Calculated properties

At the r2SCAN level, Ti6In2H in Fm-3m shows a volume per atom of 16.2 A^3/atom. At the r2SCAN level, La2AlTe in C2/m shows a volume per atom of 32.6 A^3/atom. According to r2SCAN, NdScGe in I4/mmm has a volume per atom of 24.9 A^3/atom. According to r2SCAN+rVV10, cubic Bi5Se8 in F-43m, cubic has a volume per atom of 33.0 A^3/atom. According to r2SCAN, cubic Y4GeS3 in Pm-3m, cubic has a volume per atom of 22.3 A^3/atom. At the HSE06 level, rhombohedral Ag2SnCl6 in R-3, rhombohedral shows a volume per atom of 29.5 A^3/atom. According to r2SCAN+rVV10, tetragonal PbSn3 in P-4m2, tetragonal has a volume per atom of 36.4 A^3/atom. At the r2SCAN level, Sr2Cu3Ga5 in Ibam shows a volume per atom of 19.1 A^3/atom. According to HSE06+D3, RbAu(SO4)2 in P-1 has a volume per atom of 14.3 A^3/atom. In experiments on RbAu(SO4)2 (P-1), the volume is 14.54 Å³/atom (diffraction). At the r2SCAN+rVV10 level, tetragonal HoZnAsO in P4/nmm, tetragonal shows a volume per atom of 16.7 A^3/atom. According to r2SCAN+rVV10, orthorhombic InSCl in Pmmn, orthorhombic has a volume per atom of 23.8 A^3/atom. At the r2SCAN+rVV10 level, orthorhombic Al4SiC4 in Pnma, orthorhombic shows a volume per atom of 11.1 A^3/atom. When Al4SiC4 (P63mc) is measured, the volume is 11.20 Å³/atom (298 K, diffraction). At the r2SCAN level, Zr4C3O in Cmmm shows a volume per atom of 12.8 A^3/atom. At the r2SCAN+rVV10 level, tetragonal YCu2Si2 in I4/mmm, tetragonal shows a volume per atom of 15.4 A^3/atom. According to r2SCAN, orthorhombic Dy2Fe5B4 in Fmmm, orthorhombic has a volume per atom of 11.8 A^3/atom. According to r2SCAN+rVV10, tetragonal Ga2BiAs in I-42d, tetragonal has a volume per atom of 26.6 A^3/atom.